Calculated properties

CsCl-type FeCo by EAM (force field) -> speed of sound (longitudinal, polycrystalline) 5.772 km/s, S-wave velocity of the polycrystalline material 2.857 km/s, θ_D^el 424.5 K
GeC (No. 216), on the lattice of SiC by r2SCAN -> speed of sound (longitudinal, polycrystalline) 9.233 km/s, S-wave velocity of the polycrystalline material 5.217 km/s, θ_D^el 793.4 K
MgZr3 (No. 223) by SevenNet-0 (machine-learned potential) -> speed of sound (longitudinal, polycrystalline) 4.213 km/s, S-wave velocity of the polycrystalline material 1.696 km/s, θ_D^el 202.0 K
In2Os2O7 (Fd-3m) by SevenNet-0 (machine-learned potential) -> speed of sound (longitudinal, polycrystalline) 5.417 km/s, S-wave velocity of the polycrystalline material 2.721 km/s, θ_D^el 397.8 K
NiPd3 (Pm-3m) by EAM (force field) -> speed of sound (longitudinal, polycrystalline) 4.760 km/s, S-wave velocity of the polycrystalline material 2.179 km/s, θ_D^el 303.3 K
ThPdSn (F-43m) by SevenNet-l3i5 (machine-learned potential) -> speed of sound (longitudinal, polycrystalline) 3.604 km/s, S-wave velocity of the polycrystalline material 1.645 km/s, θ_D^el 185.8 K; vs experiment: ThPdSn (P63mc): Debye temperature = 200 K (calorimetric, T^3 term of the relaxation heat capacity below 10 K)
C15 Zn2Hf by MACE-MPA-0 (machine-learned potential) -> speed of sound (longitudinal, polycrystalline) 4.217 km/s, S-wave velocity of the polycrystalline material 2.388 km/s, θ_D^el 310.9 K; vs experiment: Debye temperature = 289 K (calorimetric, low-temperature thermal measurement)
Ti2LaNaO6 (No. 225) by MACE-MPA-0 (machine-learned potential) -> speed of sound (longitudinal, polycrystalline) 8.132 km/s, S-wave velocity of the polycrystalline material 4.559 km/s, θ_D^el 661.6 K
rock-salt BaO (Fm-3m) by PET-OMat-S+D3(BJ) (machine-learned potential) -> speed of sound (longitudinal, polycrystalline) 4.713 km/s, S-wave velocity of the polycrystalline material 2.562 km/s, θ_D^el 305.6 K; vs experiment: longitudinal speed of sound = 4.523 km/s (rock salt, 298 K, adiabatic, Hill average of single-crystal constants, ultrasonic pulse), transverse speed of sound = 2.436 km/s (rock salt, single crystal, 298 K, Hill average from single-crystal constants, ultrasonic pulse), Debye temperature = 320 K
Ca6ZrO8 (Fm-3m) by SevenNet-0 (machine-learned potential) -> speed of sound (longitudinal, polycrystalline) 7.192 km/s, S-wave velocity of the polycrystalline material 4.156 km/s, θ_D^el 558.0 K
ZnWO4 (F-43m) by MACE-MPA-0+D3(BJ) (machine-learned potential) -> speed of sound (longitudinal, polycrystalline) 4.697 km/s, S-wave velocity of the polycrystalline material 1.542 km/s, θ_D^el 174.2 K
NiVSi (No. 216) by SevenNet-l3i5 (machine-learned potential) -> speed of sound (longitudinal, polycrystalline) 7.726 km/s, S-wave velocity of the polycrystalline material 3.010 km/s, θ_D^el 424.9 K